DFT results

YAcO₃ (#62)
functional: hybrid DFT (HSE06)
computed band gap: 5.87 eV

RbGeB3O7 (Pna21)
functional: hybrid DFT (HSE06)
computed band gap: 6.70 eV

Cs3P7 (P41)
functional: hybrid DFT (HSE06)
computed band gap: 3.10 eV

Sc₃Al₂ (#136)
functional: DFT-PBEsol
computed band gap: 0.00 eV

NaLiSn₂N₂ (#6)
functional: hybrid DFT (HSE06)
computed band gap: 1.62 eV

Sr2(SO4)2·H2O (P31)
functional: hybrid DFT (HSE06)
computed band gap: 7.56 eV

Y₂GaIrW₂O₁₂ (#4)
functional: DFT (r2SCAN)
computed band gap: 1.31 eV

Li₂Ag₄Be₃Ge₃S₁₂ (#7)
functional: hybrid DFT (HSE06)
computed band gap: 3.05 eV

AlVSi₇O₁₈ (#1)
functional: hybrid DFT (HSE06)
computed band gap: 4.85 eV

tricalcium divanadate (#12)
functional: r2SCAN+U
computed band gap: 3.91 eV
lab value: Ca3V2O8 (R3c): band gap 3.55 eV (powder, UV-vis diffuse reflectance)

Sc₃In(SH)₄S₄ (#156)
functional: hybrid DFT (HSE06)
computed band gap: 2.40 eV

Li₁₅Mg₃N₇ (#156)
functional: hybrid DFT (HSE06)
computed band gap: 2.05 eV

KCuO (#63)
functional: hybrid DFT (HSE06)
computed band gap: 2.56 eV

(HCl)(PF₅)₇ (#38)
functional: DD-r2SCANH
computed band gap: 11.31 eV

CrMnFeAl₃Si₃ (#12)
functional: hybrid DFT (HSE06)
computed band gap: 1.46 eV

HgIr₂S₅ (#12)
functional: G0W0 with spin-orbit coupling
computed band gap: 0.76 eV

Li₃Mg₃SbAs₂ (#44)
functional: hybrid DFT (HSE06)
computed band gap: 1.68 eV

MgZn₅O₆ (#31)
functional: hybrid DFT (HSE06)
computed band gap: 2.92 eV

Y₃Ga₄IrO₁₂ (#206)
functional: hybrid DFT (HSE06)
computed band gap: 3.11 eV

Na₃Er₄MgPd₂₄O₃₂ (#44)
functional: DFT (r2SCAN)
remark: 4f levels left out
computed band gap: 0.00 eV

AgMg₃Pd(PO₄)₃ (#15)
functional: G0W0 with spin-orbit coupling
computed band gap: 3.63 eV

CoReN₂ (#187)
functional: DFT (r2SCAN)
computed band gap: 0.00 eV

CsRbBa₂Hf₂Ta₂O₁₂ (#51)
functional: hybrid DFT (HSE06)
computed band gap: 2.93 eV

InVO4 (Cmcm)
functional: hybrid DFT (HSE06)
computed band gap: 4.83 eV

Ir₁₉Al₁₇Si₂₅ (#44)
functional: DFT (r2SCAN)
computed band gap: 0.00 eV

RbLa₃Hf₄Sb₂Te₂O₂₄ (#147)
functional: DFT (r2SCAN)
computed band gap: 3.82 eV

CsCuHfSe3 (Pnma)
functional: hybrid DFT (HSE06)
computed band gap: 1.15 eV
lab value: CsCuHfSe3 (Cmcm): band gap 1.2 eV (powder, diffuse reflectance)

Mo₂SiS₆ (#35)
functional: evGW0
computed band gap: 2.44 eV

KCuPtS3 (Cmcm)
functional: hybrid DFT (HSE06)
computed band gap: 0.00 eV

Mg₆AsP₃ (#206)
functional: hybrid DFT (HSE06)
computed band gap: 2.24 eV

Cu₁₆Cd₈Si₇PoTe₃₂ (#111)
functional: HSEsol
computed band gap: 1.03 eV

B₅As₃S₃ (#33)
functional: r2SCAN+rVV10
computed band gap: 1.72 eV